* Li4TeO5 [P-1]: r²SCAN calculated band gap 3.8 eV
* Al$_{3}$C$_{4}$Zr$_{2}$ [P6$_{3}$/mmc]: r²SCAN calculated band gap 0.0 eV
* Bi$_{5}$CuS$_{8}$ [C2]: HSE06 calculated band gap 0.8 eV
* CuNaTe [P4/nmm]: HSE06+D3 calculated band gap 2.0 eV
* Li$_{4}$O$_{8}$Sn$_{3}$ [R$\bar{3}$m]: HSE06 calculated band gap 4.0 eV
* GaS$_{2}$ [P$\bar{1}$]: DD-r2SCANH with spin-orbit coupling calculated band gap 2.7 eV
* hexagonal GaO$_{3}$Y [P6$_{3}$cm]: HSE06 calculated band gap 4.8 eV
* half-Heusler NiSnTh: r²SCAN calculated band gap 0.5 eV
* S$_{2}$SeTb$_{2}$ [Pnma]: HSEsol (remark: 4f levels left out) calculated band gap 1.0 eV
* LiO$_{2}$Ta [P6$_{3}$/mmc]: an optimally tuned hybrid with spin-orbit coupling calculated band gap 2.6 eV
* Na$_{2}$O$_{2}$Zn [P2$_{1}$/c]: TASK calculated band gap 3.5 eV
* α-NaVO3 [C2/c]: DD-r2SCANH calculated band gap 6.5 eV; vs experiment: band gap 3.1 eV (powder, 295 K, diffuse reflectance)